PET-OMAD-S (machine-learned potential) run on (110)-oriented RuO2 surface (Pa-3), 5.1 Å thick film finished: surface energy γ = 2.0 J/m^2
DFT (PBEsol) run on MnFeRh2 (Fm-3m) (remark: doubtful) finished: net spin moment = 2.2 μB per atom
PET-MAD-S 1.6 (machine-learned potential) run on InGaAl4N6 (Cm) finished: modulus of rigidity (Hill average) = 109.5 GPa, aggregate Young's modulus Y (VRH) = 275.4 GPa, highest phonon frequency at q = 0 for the cell used in the calculation = 776.8 1/cm, E_mix (ref. GaAl2N3 and InAl2N3, both Cm) = 15.43 meV per atom
DFT (PBEsol) run on Cr3Ga (Pm-3n) finished: V/N = 12 Å³ per atom; vs expt.: volume 12.58 Å³/atom (diffraction)
r2SCAN meta-GGA run on ordered Ga0.5Al1.5O3 (R3), neutral aluminum antisite on the gallium site, 40-atom supercell, referenced to the pure elements (remark: doubtful: it includes the strain energy of another functional's geometry) finished: E_form = -3.1 eV
PW91 run on (11-20)-oriented hexagonal diamond Si surface (P6_3/mmc), slab thickness 7.6 Å, H-passivated finished: ionization potential = 5.0 eV
rev-vdW-DF2 run on GeSb2STe3 (R3m) finished: ΔHf = -0.1 eV atom⁻¹
DFT-LDA run on PbSeO3 (P2_1/m) finished: ΔHf = -1.3 eV atom⁻¹; vs expt.: formation enthalpy -537.6 kJ/mol (monoclinic, 298 K)
DFT (PBE) run on Mn2AlAs (P21), Si substituting for Al, 25% Si finished: net μ_spin per cell = 14.77 μB, max. atomic spin moment ms = 2.261 μB
DFT (PBEsol) run on TaNbMoP3 (R3), tellurium at the phosphorus position, 1 in every 12 substituted (remark: doubtful) finished: substitutional energy = 2.7 eV
MACE-MPA-0 (machine-learned potential) run on (11-20)-oriented Ag2In surface (R-3m), 6.3 Å thick film finished: surface energy γ = 0.5 J/m^2
DFT (PBE) run on (11-20)-oriented PtNiSi surface (P3m1), 3.9 Å thick film finished: work function φ = 5.0 eV
r2SCAN meta-GGA run on (010)-oriented NiNbO4 surface (P2/c), 10.9 Å thick film finished: net spin moment = 0.2 μB per atom
PET-OMat-S (machine-learned potential) run on Zn5S4Se (Cm), Au substituting for Zn (site 4 of 5), 1 in 15 finished: substitutional energy = 2.3 eV
PET-MAD-S 1.6 (machine-learned potential) run on ordered HgSe0.4Te0.6 (R3m) finished: V/N = 33 Å³ per atom
DFT (PBE) run on TiNbN2 (P3m1) (remark: without LO-TO splitting) finished: highest Γ-point phonon frequency = 568 1/cm